Computed values

1. Sn2Si3Ge5 (space group R3m, no. 160), uniaxial strain ε = -3% along [1-100]: GGA-PBE N(E) within ~0.2 eV of E_F 0.081 states/eV per atom, strain-induced change in total energy 6.689 meV atom⁻¹, σ (uniaxial, tension positive) -2.657 GPa
2. Sb2Se3, 2D sheet, isotropic in-plane strain of +1%: MS2 ionization potential 5.36 eV
3. Na2BiSbO4 (space group P1, no. 1): MACE-MPA-0+D3(BJ) (machine-learned potential) transverse sound velocity v_t of the polycrystalline aggregate 2.098 km s⁻¹, Debye temperature from elastic wave velocities 280.6 K
4. monoclinic HfO2 (space group P21/c, no. 14), uniaxial strain ε = -2% along [001]: HSE06@PBE calculated minimum direct energy gap 6.088 eV; vs measured: unstrained HfO2 (monoclinic, P21/c): smallest direct gap 5.61 eV (powder, 300 K, diffuse reflectance)
5. HfSi2O6 (space group C222, no. 21), +1.8% shear deformation between [100] and [010]: GGA-PBE effective mass of electrons 0.59 m_e
6. 14H-SiC (space group P3m1), +3% biaxial strain in the (10-10) plane, other dimensions held: MACE-MPA-0 (machine-learned potential) strain-induced change in total energy 31.12 meV atom⁻¹, average in-plane normal stress (+ tensile, − compressive) 14.82 GPa
7. MnFe2O4 (space group Fd-3m, no. 227): GGA-PBE N(E) within ~0.4 eV of E_F 0.677 states/eV per atom, spin polarization around the Fermi energy -79.90 %, largest on-site spin moment 4.105 μB; vs measured: ordered moment 4.6 μB (spinel, for Mn, 4.2 K, tetrahedral A site, neutron diffraction)
8. PbSnGeTe4, 2D sheet, isotropic in-plane strain of -0.8%: GGA-PBE (remark: doubtful) workfunction 5.06 eV
9. cotunnite-type TiO2 (space group Pnma, no. 62): GGA-PBEsol (remark: without LO-TO splitting) ω_max(Γ) 691 1/cm; vs measured: TiO2 (rutile, P42/mnm): highest zone-centre phonon 826 cm⁻¹ (Raman)
10. SrNbO3 (space group Imma, no. 74): CHGNet 0.3.0 (machine-learned potential) average volume per atom 13.5 Å^3/atom; vs measured: SrNbO3 (Pnma): volume 13.07 Å³/atom (diffraction)
11. Sn3STe2 (space group P-3m1, no. 164): GGA-PBE average volume per atom 30.0 Å^3/atom
12. Ti3AlN (space group Pm-3m), +3% uniaxial strain along [110], other dimensions held: SevenNet-l3i5 (machine-learned potential) (remark: without LO-TO splitting) ω_max(Γ) 467 1/cm
13. ScInN2 (space group P3m1): HSE calculated VBM–CBM gap 2.36 eV
14. NbSiC2 (space group P3m1, no. 156), -1% (0001) biaxial strain: r²SCAN a-axis length 3.191 Å, c 11.00 Å, density ρ 4.964 g cm⁻³, average nearest-neighbor distance ⟨d_NN⟩ 1.960 Å, minimum first-shell distance around C 1.872 Å, maximum first-shell C–neighbour separation r_max 2.178 Å
15. Sn3Al (space group P-6m2): PET-OMat-S (machine-learned potential) average volume per atom 25.7 Å^3/atom
16. LaF3 (space group Pnma, no. 62), uniaxial strain ε = -1% along [100]: GGA-PBE calculated minimum direct energy gap 6.265 eV; vs measured: unstrained LaF3 (P-3c1): band gap 9.7 eV
17. ScVPSb (space group P63mc, no. 186), +2.25% shear deformation between [0001] and [11-20]: GGA-PBE average nearest-neighbor distance ⟨d_NN⟩ 2.505 Å, minimum first-shell distance around V 2.371 Å, maximum first-shell V–neighbour separation r_max 2.397 Å
18. La2NiSnO6 (space group P21/c, no. 14), +1.5% (001) biaxial strain: r²SCAN largest on-site spin moment 1.656 μB
19. TeI, sheet: GGA-PBEsol a-axis length 8.101 Å, lattice parameter b 9.753 Å, average nearest-neighbor distance ⟨d_NN⟩ 2.891 Å, thickness between the outermost atoms 4.570 Å, minimum first-shell distance around I 2.775 Å, maximum first-shell I–neighbour separation r_max 3.544 Å
20. W4SSe6Te (space group Cm, no. 8), -1.5% (100) biaxial strain: GFN1-xTB (tight binding) (remark: doubtful) effective mass of electrons 0.51 m_e
21. orthorhombic NiGe, (010) plane strained biaxially by -3%, remaining dimensions unchanged: MACE-MPA-0 (machine-learned potential) strain-induced change in total energy 23.91 meV atom⁻¹, average in-plane normal stress (+ tensile, − compressive) -10.06 GPa
22. Ag3Cu3Al2 (space group Pmm2, no. 25): PET-OMat-S (machine-learned potential) arithmetic mean of the Voigt and Reuss shear moduli 28.22 GPa, Hill-averaged Young's modulus 77.95 GPa
23. TaVO4 (space group P-421m, no. 113): GGA-PBEsol (remark: doubtful) largest on-site spin moment 1.726 μB
24. AgCuAl2 (space group P4mm), +3% uniaxial strain along [100]: PET-OMat-S (machine-learned potential) average volume per atom 15.5 Å^3/atom